DFT results

Compound; Space group; Case; Method; Result; expt.
Hf3ZrS2Se6; P3m1; -; r2SCAN0; computed smallest direct gap 2.663 eV; -
AuBi3O6; No. 10; -; r2SCAN0; computed smallest direct gap 3.315 eV; -
In2Ga3Al3As8; No. 156; -; GW (G0W0@HSE06); computed smallest direct gap 1.522 eV; -
NaSr4Ta3O12; No. 229; -; MN12-SX; computed smallest direct gap 4.942 eV; -
TeAsBr; No. 12; keeping the TeAsI lattice; GW (G0W0@PBE); computed smallest direct gap 1.564 eV; -
InAt; No. 225; -; LDA; computed smallest direct gap 0.723 eV; -
SiC; P3m1; +2% uniaxial strain along [1-100], other dimensions held; B1WC; "computed smallest direct gap 3.821 eV; median energy of the optical transitions 8.514 eV"; unstrained SiC (3C, F-43m): smallest direct gap 6.0 eV (298 K)
NaBiS2; R-3m; -; HSE06@PBE; computed smallest direct gap 2.250 eV; NaBiS2 (alloy, Fm-3m): band gap 1.4 eV (nanostructure, optical absorption)
GeSb4S7; P-3m1; -; HSE06; computed smallest direct gap 0.782 eV; -
Br; No. 12; at 2 GPa; r2SCAN+D3(BJ); computed smallest direct gap 0.256 eV; -
NbRuFeIn; No. 216; (001) biaxial strain, ε = -1.5%; HSE06; "computed smallest direct gap 1.274 eV; energy relative to the unstrained cell 8.253 meV/atom; mean in-plane stress, positive in tension -5.935 GPa"; -
CS2; Pnma; -; HSE06+D3; computed smallest direct gap 4.330 eV; -
Zr4Au4AlGa3; No. 215; +2% [001] uniaxial strain; r2SCANh; "computed smallest direct gap 1.122 eV; median energy of the optical transitions 3.144 eV"; -
ScGa5B2N8; P3m1; -; r2SCANh; computed smallest direct gap 3.380 eV; -
C6H7IO3; No. 1; -; HSE06+D3; computed smallest direct gap 5.406 eV; -
C6H12N2O4; P-1; -; PBEsol+D3(BJ); computed smallest direct gap 3.118 eV; -
C18H10Cl2O2S2; No. 2; at 3 GPa; evGW0@r2SCAN; computed smallest direct gap 2.777 eV; C18H10Cl2O2S2 (P-1) at ambient pressure: optical gap 2.08 eV (295 K, optical spectroscopy)
C6H8As2; No. 14; -; HSE06+D3(BJ); "computed smallest direct gap 1.729 eV; hole mass (harmonic mean over directions) 0.469 m_e"; -
n-decane (C10H22); -; at 2 GPa; HSE06+D3; computed smallest direct gap 8.366 eV; -
In5Ga3Se7S; No. 156; (0001) biaxial strain, ε = +2.4%; LDA; computed smallest direct gap 0.203 eV; -
brannerite-type ZnV2O6; C2/m; +3% biaxial strain in the (010) plane; HSE06; computed smallest direct gap 3.821 eV; unstrained ZnV2O6 (C2/m): smallest direct gap 2.6 eV (powder, diffuse reflectance)
chalcopyrite AgGaTe2; -; -; CAM-B3LYP; computed smallest direct gap 3.447 eV; band gap 1.32 eV (chalcopyrite, 298 K, direct)
Hg2ZnSSe2; No. 36; -; HSE06; computed smallest direct gap 0.785 eV; -
Hf3ZrO8; P-4m2; -; GW (G0W0@PBE); computed smallest direct gap 6.079 eV; -